Volume, by material and method

SnCl4·3H2O (P21/c)
- calculated, r²SCAN+rVV10: 14.35 Å³/atom
- measured: 14.96 Å³/atom (150 K, diffraction)

Pb(OH)I (Pnma)
- calculated, SevenNet-0 (machine-learned potential): 23 Å³/atom
- calculated, GGA-PBEsol: 20.98 Å³/atom
- calculated, GGA-PBE: 22.85 Å³/atom
- calculated, HSE: 22.37 Å³/atom
- calculated, r²SCAN: 22.11 Å³/atom
- measured: 21.56 Å³/atom (diffraction)

batisite (Na2BaTi2Si4O14) (Ima2)
- calculated, r²SCAN: 12.76 Å³/atom
- measured: 12.68 Å³/atom (diffraction)

Mo5SiB2 (I4/mcm)
- calculated, r²SCAN: 12.57 Å³/atom
- calculated, GGA-PBEsol: 12.39 Å³/atom
- calculated, PET-OMat-S (machine-learned potential): 12.69 Å³/atom
- calculated, LDA: 12.18 Å³/atom
- calculated, GGA-PBE: 12.7 Å³/atom
- measured: 12.46 Å³/atom (diffraction)
- measured: 12.47 Å³/atom (diffraction)